BP (P63/mmc) by GFN1-xTB (tight binding) => bulk modulus 76 GPa; vs experiment: BP (zinc blende, F-43m): bulk modulus = 173 GPa (elastic measurements)